{"compound": "Nb10Si6C", "space_group": "P-31m", "system": "neutral Si-on-Nb antisite (site 1 of 3), 34-atom cell, from the pure elements", "method": "LDA", "remark": "doubtful: it includes the strain energy of another functional's geometry", "E_f [eV]": 1.55}
{"compound": "Ag2O3", "space_group": "Fdd2", "system": "(110) surface, 4.0 Å film", "method": "PET-MAD-S 1.6 (machine-learned potential)", "specific surface energy [J/m²]": 1.57}
{"compound": "Ag2ZnSnS3Te", "space_group": "P1", "system": "As substituting for S (site 2 of 2), 1 in 15", "method": "HSE06", "remark": "doubtful: it includes the strain energy of another functional's geometry", "substitutional energy [eV]": 1.80}
{"compound": "M'-type lutetium orthotantalate", "system": "neutral Ta vacancy defect, calculated in a cell of 24 atoms", "method": "PBEsol", "net spin magnetization integrated over the cell [Bohr magnetons]": 5, "maximum site-projected spin moment [Bohr magnetons]": 0.869}
{"compound": "ZrCuGa", "space_group": "F4̄3m, no. 216", "system": "neutral Zr vacancy defect, 48-site supercell, all Δμ = 0 relative to the elemental phases", "method": "r2SCAN", "remark": "doubtful", "E_f [eV]": 4.31}
{"compound": "Be₂CuGaSe₄", "space_group": "I4̄2m, no. 121", "method": "PBEsol", "bulk modulus B_0 [GPa]": 76}
{"compound": "SrPdRhGe2", "space_group": "P4/nmm", "system": "neutral Ge-on-Pd antisite, 30-atom cell, from the pure elements", "method": "PET-OMat-S (machine-learned potential)", "E_f [eV]": 0.77}
{"compound": "Ga₃Al₅As₇Sb", "space_group": "Cm, no. 8", "system": "neutral Al vacancy defect (site 2 of 5), 32-site supercell, all Δμ = 0 relative to the elemental phases", "method": "HSE06", "remark": "doubtful: it includes the strain energy of another functional's geometry", "E_f [eV]": 4.11}
{"compound": "barium trisulfide (BaS₃)", "space_group": "Aea2, no. 41", "method": "LDA", "average volume per atom [Å³ per atom]": 26.0, "expt.": "BaS3 (P21212): volume = 24.16 Å³/atom (diffraction)"}
{"compound": "MgHg2Te3", "space_group": "Imm2", "system": "(100) surface, 9.2 Å film", "method": "MACE-MPA-0 (machine-learned potential)", "specific surface energy [J/m²]": 0.15}
{"compound": "chalcopyrite CdGeAs2", "space_group": "I-42d", "system": "Mg substituting for Cd, 1 in 8", "method": "HSE06", "calculated width of the largest electronic gap close to E_F [eV]": 0.587, "calculated occupied-unoccupied gap [eV]": 0.587, "expt.": "undoped CdGeAs2 (I-42d): band gap = 0.53 eV (0 K)"}
{"compound": "(100)-oriented Nb₂Se surface", "space_group": "C2/m, no. 12", "system": "6.9 Å thick film", "method": "PBEsol", "remark": "doubtful", "N(E) within ~0.2 eV of E_F [states/eV per atom]": 0.616}